| compound | symmetry | case | method | remark | highest phonon wavenumber at q = 0 (without LO–TO splitting) [cm⁻¹] | experiment |
|---|---|---|---|---|---|---|
| In$_{3}$GaP$_{4}$ | R3m | - | r²SCAN | without LO-TO splitting | 364 | - |
| MoReS4 | - | sheet, -0.8% biaxial strain in its plane | CHGNet 0.3.0 (machine-learned potential) | without LO-TO splitting | 401 | - |
| SnSiC$_{2}$ | P$\bar{4}$m2 | +3% isotropic strain within the (110) plane | GGA-PBE | without LO-TO splitting | 651 | - |
| GaAl$_{3}$N$_{4}$ | P$\bar{4}$3m | under 12 GPa pressure | CHGNet 0.3.0 (machine-learned potential) | without LO-TO splitting | 680 | - |
| cubic CsPbBr3 | Pm-3m | +3.6% shear strain between [110] and [001] | PBE+D3 | without LO-TO splitting | 99 | - |
| hcp Mg | P63/mmc | - | EAM (force field) | without LO-TO splitting | 321 | highest zone-centre phonon 7.23 THz (hcp, 290 K, Γ3+ mode, from force-constant fit to measured phonon data) |
| Pb$_{3}$C$_{2}$Ge | P3m1 | - | PET-OMat-S (machine-learned potential) | without LO-TO splitting | 438 | - |
| TiZrCN | P4/mmm | +3% uniaxial strain along [100], other dimensions held | r²SCAN | without LO-TO splitting | 575 | - |
| SnPtSe$_{4}$ | - | two-dimensional structure, uniaxial strain ε$_{yy}$ = +2.4%, y in-plane and ⊥ shortest lattice vector | PET-OMAD-S+D3(BJ) (machine-learned potential) | without LO-TO splitting | 232 | - |
| CuAlC$_{2}$O$_{6}$ | R$\bar{3}$ | +1.5% isotropic strain within the (0001) plane | MACE-MPA-0 (machine-learned potential) | without LO-TO splitting | 1341 | - |
| Sc$_{4}$GaAl$_{2}$N$_{7}$ | R3m | - | PET-OMat-S+D3(BJ) (machine-learned potential) | without LO-TO splitting | 710 | - |
| wurtzite InAs | - | -1% isotropic strain within the (0001) plane | PET-OMat-S+D3(BJ) (machine-learned potential) | without LO-TO splitting | 213 | InAs (P63mc): highest zone-centre phonon 217.2 cm⁻¹ (nanostructure, 78 K, Raman scattering) |
| rock-salt ScN | Fm-3m | -3% biaxial strain in the (001) plane, other dimensions held | GGA-PBEsol | without LO-TO splitting | 398 | ScN (Fm-3m): highest zone-centre phonon 340.7 cm⁻¹ (film, spectroscopic ellipsometry) |
| 2H-LiNbS$_{2}$ | - | under 4 GPa pressure | GGA-PBE | without LO-TO splitting | 476 | - |
| Ru$_{2}$Al$_{9}$ | P2$_{1}$/c | - | SevenNet-0 (machine-learned potential) | without LO-TO splitting | 320 | - |
| Al$_{3}$As$_{2}$Sb | Imm2 | - | GGA-PBEsol | without LO-TO splitting | 350 | - |